First-principles data

PBE run on orthorhombic TiMoIrAg (Pmm2) finished: lowest optical phonon at the zone centre (negative if imaginary) = 77.54 cm⁻¹
PBEsol run on ErNbMo4 (F-43m), -2% uniaxial strain along [110] finished: magnetic moment = 0.44 μB/atom
PET-OMAD-S (machine-learned potential) run on orthorhombic RuC2 (Pmmn) finished: volume = 9.6 Å³/atom
WC run on AsI3, sheet finished: ionization potential = 6.13 eV
PBEsol run on cubic LaLi2In (Fm-3m), P = 2 GPa (remark: without LO-TO splitting) finished: highest zone-center phonon = 332 cm-1
GFN1-xTB (tight binding) run on TiSi3C4 (P-4m2) finished: volume = 11.3 Å³/atom
PBEsol run on 6H-SiC (P63mc), started as P63mc (form 1) finished: energy relative to the P3m1 structure = -0.12 meV/atom
PET-OMat-S (machine-learned potential) run on wurtzite AlSb (P63mc), -0.75% uniaxial strain along [0001] finished: energy relative to the unstrained cell = 0.472 meV/atom, uniaxial stress, positive in tension = -0.677 GPa
SCAN run on rhombohedral PtNi5Al2 (R-3m), P = 6 GPa finished: volume = 11.2 Å³/atom
PET-OMat-S (machine-learned potential) run on orthorhombic Ta7TiC8 (Pmmm) finished: volume = 11.1 Å³/atom
CHGNet 0.3.0+D3(BJ) (machine-learned potential) run on hexagonal potassium phosphide (P6_3/mmc) (remark: without LO-TO splitting) finished: highest zone-center phonon = 156 cm-1
r2SCAN run on cubic MnCoNi2 (F-43m) finished: density of states within about 0.2 eV of the Fermi level = 0.910 states/eV per atom, mean Fermi velocity = 2.449 10⁵ m/s, spin polarisation near the Fermi level = -70.02 %, largest spin moment on one atom = 3.476 μB
PBEsol run on face-centered cubic aluminum, uniaxial strain ∥ [111]: +1% finished: volume = 16.2 Å³/atom [experimental value: unstrained Al (Fm-3m): volume 16.60 Å³/atom (diffraction)]
PBE run on rhombohedral ordered Sn0.2Si0.8 (R-3m), at the lattice parameters of GeSi4 finished: density of states within about 0.2 eV of the Fermi level = 0.189 states/eV per atom
r2SCAN run on orthorhombic ordered PtGe0.5Si0.5 (Pmc2_1), biaxial ε_∥ = +2%, (001) plane finished: density of states within about 0.2 eV of the Fermi level = 0.234 states/eV per atom
PBE+D3(BJ) run on trigonal ordered Hf0.5Zr0.5S2 (P-3m1) finished: hole mass (harmonic mean over directions) = 0.636 m_e
PBEsol run on CoCuAl (Fmmm) finished: density of states within about 0.2 eV of the Fermi level = 0.579 states/eV per atom, spin polarisation near the Fermi level = -53.41 %, largest spin moment on one atom = 1.205 μB
PBE+D3(BJ) run on GaAlBP3 (P63mc) finished: density = 3.530 g/cm³, mean distance to the nearest neighbour = 2.201 Å, lattice constant a = 3.365 Å, lattice constant c = 19.24 Å, mean distance from the P site to its 3 nearest neighbours = 2.232 Å
HSE06 run on magnesium alanate, free-standing 2D crystal finished: calculated band gap = 6.01 eV
rSCAN run on NbMoS3 (P21/m) finished: density of states within about 0.2 eV of the Fermi level = 0.328 states/eV per atom
PBE run on orthorhombic KLaTi2O6 (Amm2) finished: volume = 12.3 Å³/atom
PBE+D3(BJ) run on In3GaSe4 (P3m1), +1% uniaxial strain along [1-100] finished: volume = 28.4 Å³/atom
PBEsol run on tetragonal HfGeN2 (P4/mmm) finished: volume = 11.5 Å³/atom
PET-OMat-S (machine-learned potential) run on trigonal NbSi2C3 (P3m1), biaxial ε_∥ = -2.4%, (11-20) plane finished: volume = 11.4 Å³/atom